Computed values

formula, space group, system, theory, result, lab value
C40 CrSi2, -, at 10 GPa, DFT (r2SCAN), softest optical mode frequency at q = 0 (negative if unstable) 215.2 1/cm; average lattice thermal conductivity at 300 K 35.64 W/(m K); in-plane (⊥ c) lattice thermal conductivity at 300 K 32.62 W/(m K); c-axis lattice thermal conductivity at 300 K 41.68 W/(m K); Tr(κ_L)/3 at 300 K with zero isotopic mass variance 38.24 W/(m K), "CrSi2 (P6222) at ambient pressure: thermal conductivity 6 W/(m K) (ceramic, 298 K, pressed and sintered), thermal conductivity 10.5 W/(m K) (single crystal, in the basal plane, 300 K, less the electrons' part), thermal conductivity 14.5 W/(m K) (single crystal, along c, 300 K, less the electrons' part)"
cubic AlCuY2, "Fm-3m, #225", -, DFT (LDA), softest optical mode frequency at q = 0 (negative if unstable) 59.81 1/cm, -
tetragonal MgB2GeN4, "I-42m, #121", -2.4% uniaxial deformation along [100], DFT (PBEsol), softest optical mode frequency at q = 0 (negative if unstable) 313.1 1/cm; average high-frequency dielectric constant 5.439; long-wavelength refractive index n_∞ averaged over polarisation directions 2.332, -
rhombohedral NiCdC2O6, "R-3, #148", (0001) plane strained biaxially by -1%, hybrid DFT (HSE06), softest optical mode frequency at q = 0 (negative if unstable) 136.9 1/cm, -
tetragonal PbK2F2Cl2, "I4/mmm, #139", -, hybrid DFT (HSE06), softest optical mode frequency at q = 0 (negative if unstable) -77.70 1/cm, -
rhombohedral Cd8S6SeTe, "R3m, #160", -1% uniaxial deformation along [0001], DFT (PBEsol), softest optical mode frequency at q = 0 (negative if unstable) 16.71 1/cm, -
trigonal AlW2, "P-3m1, #164", -, EAM (force field), softest optical mode frequency at q = 0 (negative if unstable) 118.5 1/cm, -
orthorhombic Ga2BN2P, "Imm2, #44", -, DFT (PBEsol), softest optical mode frequency at q = 0 (negative if unstable) 167.7 1/cm; average lattice thermal conductivity at 300 K 75.43 W/(m K); Tr(κ_L)/3 at 300 K with zero isotopic mass variance 80.52 W/(m K), -
tetragonal In4CuAu, "P4/mmm, #123", -, DFT (PBEsol), softest optical mode frequency at q = 0 (negative if unstable) 67.27 1/cm, -
orthorhombic SiH3I, "Pmn2_1, #31", -, r2SCAN+D3(BJ), softest optical mode frequency at q = 0 (negative if unstable) 32.98 1/cm, -
trigonal AlCu2Si2, "P-3m1, #164", -, hybrid DFT (HSE06), softest optical mode frequency at q = 0 (negative if unstable) -68.33 1/cm, -
hexagonal Ga3AuPd2Mg3, "P-62m, #189", -, DFT (PBEsol), softest optical mode frequency at q = 0 (negative if unstable) 78.64 1/cm; ab-plane electron-phonon resistivity at 300 K 13.09 μΩ-cm; phonon-limited resistivity along the c axis at 300 K 17.78 μΩ-cm; electron-phonon coupling constant λ 0.345; electron MFP at 300 K 11.42 nm, -
Sr2CaSnTe4, P2/m, -, DFT (r2SCAN), softest optical mode frequency at q = 0 (negative if unstable) 44.20 1/cm; average lattice thermal conductivity at 300 K 2.218 W/(m K); Tr(κ_L)/3 at 300 K with zero isotopic mass variance 2.241 W/(m K), -
TiZrTa2Si2, I4mm, -, DFT (r2SCAN), softest optical mode frequency at q = 0 (negative if unstable) 135.1 1/cm, -
Mo2IrNiCu2Al2, P-4m2, -, DFT (PBEsol), softest optical mode frequency at q = 0 (negative if unstable) 66.22 1/cm, -
cubic SnAg2Ca, "Fm-3m, #225", -, hybrid DFT (HSE06), softest optical mode frequency at q = 0 (negative if unstable) 76.84 1/cm, -